Computed values

DFT-r2SCAN run on YSc(BO3)2 (R-3, #148) finished: G = 70 GPa, E = 184 GPa
DFT-PBEsol run on MgGa (I41/a, #88), (310)-oriented surface finished: WF = 3.75 eV
DFT-r2SCAN run on KNa3WO5 (C2/m) finished: net magnetization = 0.00 μB/atom
DFT-r2SCAN run on Ni2Ga (P63/mmc, #194), (10-12)-oriented surface, spin polarization neglected finished: WF = 4.79 eV
DFT-r2SCAN run on Ba2MgO3 (Fddd), (001) surface (remark: perhaps lowered by a distortion) finished: E_surf = 0.21 J m-2
DFT-r2SCAN run on CsYMnSe3 (Cmcm), (130) surface finished: E_surf = 0.36 J m-2
PBEsol+DMFT at 600 K with a fixed double counting run on Fe7Rh (Im-3m, #229) finished: spectral weight on magnetic ions normalised to the total at the poorer edge of the DMFT energy gap, assigned 0 if there is no gap or a broad band sets it = 0.00 %, DMFT lasting moment m averaged over the Fe sites = 2.11 μ_B
DFT-HSE06 run on In2AsP (P-4m2) finished: calculated smallest direct gap = 0.82 eV
r²SCAN+rVV10 run on LaTh3N4 (Cmmm, #65) finished: G = 88 GPa, E = 226 GPa
DFT-r2SCAN run on DyThNi4 (Pmmm, #47) finished: G = 17 GPa, E = 47 GPa
DFT-r2SCAN run on Sc4AgAl3 (Pmmm, #47) finished: net magnetization = 0.00 μB/atom
r²SCAN+D4 run on C2ONSF (Pca21), (112) surface finished: E_surf = 0.10 J m-2
DFT-HSE06 run on LiCdBO3 (P-1, #2) finished: calculated smallest direct gap = 4.26 eV
r²SCAN+U run on SnV6O12 (P-1, #2) finished: G = 50 GPa, E = 130 GPa
anisotropic Eliashberg theory in PBEsol run on Ti3NbAl2 (P-3m1, #164) finished: superconducting transition temperature from anisotropic Eliashberg theory = 5.2 K
DFT-r2SCAN run on CaBe2Ge2-type LaNi2As2 finished: E_f = -0.93 eV atom⁻¹
r²SCANh run on SrCu2O2 (I41/amd, #141) finished: calculated E_gap = 2.91 eV [lab value: band gap 3.3 eV]
LDA+U run on MgMnTi2O6 (R3) finished: GBT spin-spiral twist rate = 0 ° per nm
DFT-r2SCAN run on ZnIn2SnP4 (I-4) finished: net magnetization = 0.00 μB/atom
DFT-r2SCAN run on NaCdAs (F-43m) finished: G = 27 GPa, E = 67 GPa
r²SCAN+rVV10 run on AgAl3As2Te2 (P-4m2, #115) finished: G = 25 GPa, E = 66 GPa
r²SCAN+U+rVV10 run on Ni2P2O7 (C2/m) finished: cell volume per atom = 10.4 Å³/atom [lab value: Ni2P2O7 (P21/c): volume 10.71 Å³/atom (diffraction)]
r²SCAN+U run on NaGdCu2F8 (I422, #97) (remark: the magnetic order is undecided) finished: maximum local magnetic moment = 6.87 μ_B, saturation magnetisation μ_0M_s = 0.39 T, E(lowest non-FM order) − E(FM) = -2 meV per magnetic atom
DFT-r2SCAN run on MnFe2Ga3 (Cmmm, #65), (151)-oriented surface finished: E_surf = 1.43 J m-2
a fit to the RPA's screening (on r²SCAN's bands) run on K2HgGeTe4 (I-42m) finished: screening wave vector = 1.14 Å⁻¹
DFT-r2SCAN run on BaAg2SiS4 (I-42m) finished: cell volume per atom = 23.1 Å³/atom
DFT-r2SCAN run on MgRhGe2 (Cmcm, #63), (113)-oriented surface (remark: perhaps lowered by a distortion) finished: E_surf = 1.04 J m-2
DFT-HSE06 run on YGaTe3 (Cmc21) finished: calculated smallest direct gap = 1.04 eV
DFT-r2SCAN run on LiPrGe2 (Pnma, #62) finished: mass per unit volume = 5.76 g cm⁻³, decomposition energy (negative if stable) = -57 meV atom⁻¹, Fermi-level density of states = 0.27 per eV per atom
HSE06+D3 run on AlSbSe3 (Cmc21) finished: net magnetization = 0.00 μB/atom
DFT-r2SCAN run on TmNiGa (Pnma, #62), (101)-oriented surface, spin polarization neglected finished: WF = 3.19 eV
DFT-HSE06 run on Ag4As2O5 (Pnna, #52) finished: calculated smallest direct gap = 3.20 eV